[r²SCAN] chalcopyrite CuFeS₂: bulk modulus K = 83 GPa; vs expt.: bulk modulus 69.9 GPa (chalcopyrite, tetragonal, powder, high-pressure X-ray diffraction)